DFT results

In3GaSe4 (space group Cm), +3.6% uniaxial strain along [010] | r2SCAN+D3(BJ)-ATM | E_strain: 6.964 meV atom⁻¹ | uniaxial stress σ (positive in tension): 2.117 GPa
CdZnSSe (space group P3m1), +2% (0001) biaxial strain, out-of-plane dimension fixed | HSE06@PBE | theoretical bandgap energy: 1.89 eV; vs measured: Cd0.5Zn0.5S0.5Se0.5 (wurtzite, P63mc): band gap = 2.43 eV (film, 300 K, optical transmission)
CaPbTi2O6 (space group P4mm) | GGA-PBE | ΔH_f: -2.73 eV atom⁻¹
ordered In0.5Ga0.5Se (space group P63mc) | optB88-vdW | cell volume per atom: 28.3 Å3/atom
marcasite FeTe2 (space group Pnnm) | GGA-PBE (remark: without LO-TO splitting) | highest Γ-point phonon frequency: 262 1/cm
cubic double perovskite Sr2GaTaO6 | MACE-MPA-0 (machine-learned potential) | cell volume per atom: 12.7 Å3/atom; vs measured: Sr2GaTaO6 (I4/m): volume = 12.27 Å³/atom (298 K, diffraction)
Cu2InGaO4 (space group P-3m1), -1.2% (0001) biaxial strain | GGA-PBE | strain along the (0001) plane normal: 0.588 %
CsCl-type NiAl | PET-MAD-S 1.6 (machine-learned potential) (remark: without LO-TO splitting) | highest Γ-point phonon frequency: 304 1/cm
open-framework Si (Si24), P = 6 GPa | GGA-PBE | conduction-band effective mass: 0.29 m_e; vs measured: Si (phase not stated) at ambient pressure: electron mass = 0.19 m_e (smallest effective mass)
NiHfF6 (space group Fm-3m) | SevenNet-l3i5 (machine-learned potential) | cell volume per atom: 16.4 Å3/atom
Pb3WO5BrCl (space group Cmcm) | r²SCAN | largest Br–ligand distance in the first coordination shell: 3.132 angstrom
In3GaBi4 (space group P-43m) | LDA | theoretical density: 7.365 g/cm3 | average nearest-neighbor distance ⟨d_NN⟩: 2.791 angstrom | unit cell dimension a: 6.556 angstrom | mean Bi-site bond distance (CN = 4): 2.840 angstrom
antiperovskite Ca3SnO (space group Pm-3m) | GGA-PBEsol | ΔH_f: -1.71 eV atom⁻¹
InGaAlP3 (space group P3m1), +1% (0001) biaxial strain | PET-OMAD-S+D3(BJ) (machine-learned potential) | cell volume per atom: 21.6 Å3/atom
Ba3ZrHf2O9 (space group P4/mmm) | MACE-MPA-0 (machine-learned potential) | stiffness matrix element C44: 85.34 GPa | ν_VRH: 0.252 | polycrystalline longitudinal sound velocity: 6.156 km/s | polycrystalline transverse sound velocity: 3.546 km/s | elastic Debye temperature θ_D: 474.7 K
ordered ZnSe0.5Te0.5 (space group R3m) | PET-OMAD-S+D3(BJ) (machine-learned potential) | lowest optical-branch frequency at the BZ center (negative for an imaginary mode): 41.14 1/cm
ordered Ta0.5Nb0.5Co2 (space group F-43m), FM state | GGA-PBEsol | ΔH_f: -0.23 eV atom⁻¹
fcc Pd | r²SCAN | near-Fermi-level density of states (DOS, window half-width ≈ 0.2 eV): 2.060 states/eV per atom | ⟨v_F⟩: 2.913 10⁵ m/s
GeSiCSn (space group R3m) | PET-OMAD-S (machine-learned potential) | ΔH_f: 0.44 eV atom⁻¹
wurtzite AlN (space group P63mc), +1% uniaxial strain along [0001] | GGA-PBEsol | hole effective mass m_h* harmonically averaged over directions: 0.654 m_e | E_strain: 0.999 meV atom⁻¹ | uniaxial stress σ (positive in tension): 3.184 GPa
Ca3ZnO4 (space group Pm-3m) | r²SCAN | theoretical density: 4.005 g/cm3 | average nearest-neighbor distance ⟨d_NN⟩: 2.347 angstrom | unit cell dimension a: 4.695 angstrom | d_min(Zn–any atom): 2.347 angstrom
In3Ge (space group Fm-3m) | GGA-PBEsol | theoretical density: 7.272 g/cm3 | average nearest-neighbor distance ⟨d_NN⟩: 3.139 angstrom | unit cell dimension a: 7.249 angstrom | mean Ge-site bond distance (CN = 8): 3.139 angstrom
CuPt-ordered In0.5Ga0.5P, +1.5% (0001) biaxial strain | GFN1-xTB (tight binding) (remark: without LO-TO splitting) | highest Γ-point phonon frequency: 336 1/cm; vs measured: unstrained In0.5Ga0.5P (alloy, F-43m): highest zone-centre phonon = 372 cm⁻¹ (infrared transmission)
MnS (space group P63/mmc), P = 2 GPa | GGA-PBEsol | near-Fermi-level density of states (DOS, window half-width ≈ 0.2 eV): 0.571 states/eV per atom | ⟨v_F⟩: 3.895 10⁵ m/s | electron spin polarization in an energy window around E_F: -21.57 % | maximum local spin moment: 1.897 μ_B; vs measured: MnS (α, Fm-3m) at ambient pressure: ordered moment = 5 μB (for Mn, low temperature, neutron diffraction)
Sr2TiRuO6 (space group I4/m), -1.6% (001) biaxial strain | MACE-MPA-0 (machine-learned potential) | cell volume per atom: 12.3 Å3/atom
YTaO4 (space group P-4m2) | GGA-PBE | cell volume per atom: 11.6 Å3/atom; vs measured: YTaO4 (P2/c): volume = 12.25 Å³/atom (diffraction)
BiSb3Se2Te4, two-dimensional (2D) nanosheet | GGA-PBE | lowest optical-branch frequency at the BZ center (negative for an imaginary mode): 38.49 1/cm
2H-WSe2 | GFN1-xTB (tight binding) | isotropic shear modulus μ (Hill approximation): 40.08 GPa | Hill Young's modulus E_H: 96.76 GPa | stiffness matrix element C11: 183.2 GPa | stiffness matrix element C12: 24.13 GPa | stiffness matrix element C13: 11.85 GPa; vs measured: WSe2 (P63/mmc): Young's modulus = 258.6 GPa (monolayer)
ordered Sn0.5Si0.5O2 (space group P21) | GGA-PBE (remark: doubtful) | hole effective mass m_h* harmonically averaged over directions: 4.522 m_e
HfFe6Si6 (space group P6/mmm) | GGA-PBE (remark: not the ground state) | cell volume per atom: 12.4 Å3/atom
TaRu (space group R-3m) | PET-OMAD-S (machine-learned potential) | cell volume per atom: 15.8 Å3/atom; vs measured: TaRu (P4/mmm): volume = 15.96 Å³/atom (diffraction)
zinc-blende GaP (space group F-43m), -2% (110) biaxial strain | PW91 | lowest optical-branch frequency at the BZ center (negative for an imaginary mode): 360.4 1/cm